{"formula": "ZrSiC2", "sg": "P3m1, No. 156", "xc": "r²SCAN", "computed lowest direct bandgap [eV]": 1.125}
{"formula": "Sr3Sc2O5S", "sg": "P4/mmm", "case": "+2.25% biaxial strain in the (001) plane", "xc": "HSE", "computed lowest direct bandgap [eV]": 4.538}
{"formula": "KLiSeO4", "sg": "F-43m, No. 216", "xc": "HSE", "computed lowest direct bandgap [eV]": 5.839}
{"formula": "Mg3HgSe4", "sg": "R-3m, No. 166", "xc": "HSEsol", "computed lowest direct bandgap [eV]": 1.274}
{"formula": "Ag2MgGeTe4", "sg": "I-4", "xc": "PBEsol0", "computed lowest direct bandgap [eV]": 1.766}
{"formula": "MgBeGe2P4", "sg": "I-4", "case": "+2% biaxial strain in the (110) plane", "xc": "DFT-LDA", "computed lowest direct bandgap [eV]": 1.048}
{"formula": "Ca2CdP2", "sg": "P3m1, No. 156", "xc": "HSE", "computed lowest direct bandgap [eV]": 1.425, "measured": "Ca2CdP2 (Cmc21): optical gap = 1.98 eV (at an unstated temperature, by optical measurements)"}
{"formula": "VNO", "sg": "P2_1/c, No. 14", "xc": "r²SCAN", "computed lowest direct bandgap [eV]": 0.847}
{"formula": "CsK2I3", "sg": "P-3m1", "xc": "vdW-DF", "computed lowest direct bandgap [eV]": 3.848}
{"formula": "RbAuC2", "sg": "P4/mmm, No. 123", "case": "uniaxially strained by -3% along [001]", "xc": "rMGGAC", "computed lowest direct bandgap [eV]": 2.231}
{"formula": "Ba2ScBiO6", "sg": "R-3", "case": "+2% biaxial strain in the (0001) plane", "xc": "M05-2X", "computed lowest direct bandgap [eV]": 6.671}
{"formula": "Mg3Zn3S4Se2", "sg": "P4mm, No. 99", "xc": "HSE12", "computed lowest direct bandgap [eV]": 2.130}
{"formula": "MgBeSi2As4", "sg": "I-4, No. 82", "xc": "DFT-LDA", "computed lowest direct bandgap [eV]": 1.096}
{"formula": "PbGe2Si3N8", "sg": "R-3m, No. 166", "xc": "LDA (VWN)", "computed lowest direct bandgap [eV]": 0.877}
{"formula": "ScGaF6", "sg": "Fm-3m", "case": "on the lattice of ScAlF6", "xc": "DD-r2SCANH", "computed lowest direct bandgap [eV]": 13.47}
{"formula": "SrCaS2", "sg": "R-3m", "xc": "HSE", "computed lowest direct bandgap [eV]": 4.125}
{"formula": "TlBiTe2", "sg": "R3m", "xc": "HISS", "computed lowest direct bandgap [eV]": 1.023}
{"formula": "LaIn4AgS8", "sg": "R3m, No. 160", "xc": "GGA-PBEsol", "remark": "doubtful: the gap is so narrow that the bands may be crossed or inverted", "computed lowest direct bandgap [eV]": 0.131}
{"formula": "CsTlY2Se4", "sg": "P-6m2, No. 187", "xc": "vdW-DF3-opt1", "computed lowest direct bandgap [eV]": 2.216}
{"formula": "ZnCd2O3", "sg": "Cc, No. 9", "xc": "HSE12", "computed lowest direct bandgap [eV]": 1.695}
{"formula": "AlBN2", "sg": "P3m1, No. 156", "case": "applied [11-20]–[1-100] shear of +2.25%", "xc": "HSEsol", "computed lowest direct bandgap [eV]": 6.389}
{"formula": "AsRhF6", "sg": "R-3", "xc": "HISS", "computed lowest direct bandgap [eV]": 4.486}
{"formula": "Ba3Sc2Cu2O5S2", "sg": "I4/mmm, No. 139", "xc": "r²SCAN", "computed lowest direct bandgap [eV]": 2.021, "measured": "band gap = 3.24 eV (powder, diffuse reflectance)"}
{"formula": "RbAu2PS4", "sg": "I222, No. 23", "case": "using the RbAu2PSe4 cell parameters", "xc": "HISS+SOC", "computed lowest direct bandgap [eV]": 3.401}
{"formula": "thortveitite-type lutetium pyrosilicate", "xc": "HSE", "computed lowest direct bandgap [eV]": 6.553, "measured": "optical gap = 7.15 eV (10 K, exciton peak in synchrotron VUV luminescence excitation)"}
{"formula": "lead tungstate", "sg": "Cmcm, No. 63", "xc": "r²SCAN", "computed lowest direct bandgap [eV]": 1.797, "measured": "PbWO4 (scheelite, I41/a): band gap = 3.9 eV"}
{"formula": "LiYS2", "sg": "I41/amd", "xc": "r2SCANh", "computed lowest direct bandgap [eV]": 3.010}
{"formula": "Bi4Al3GaO12", "sg": "P-1, No. 2", "xc": "HSE", "computed lowest direct bandgap [eV]": 3.896}
{"formula": "Na2TaBiO6", "sg": "R3, No. 146", "case": "under 2 GPa pressure", "xc": "v2-sregTM", "computed lowest direct bandgap [eV]": 2.090}
{"formula": "delafossite CuAlO2", "sg": "R-3m", "case": "-3% biaxial strain in the (11-20) plane", "xc": "DFT-LDA", "computed lowest direct bandgap [eV]": 2.519}
{"formula": "LuTlS2", "sg": "R-3m", "case": "on the lattice of LuTlSe2", "xc": "PBE0@PBE", "computed lowest direct bandgap [eV]": 3.740}
{"formula": "Sc2GaAlN4", "sg": "P2/m, No. 10", "xc": "GW (G0W0 from r2SCAN)", "computed lowest direct bandgap [eV]": 2.348}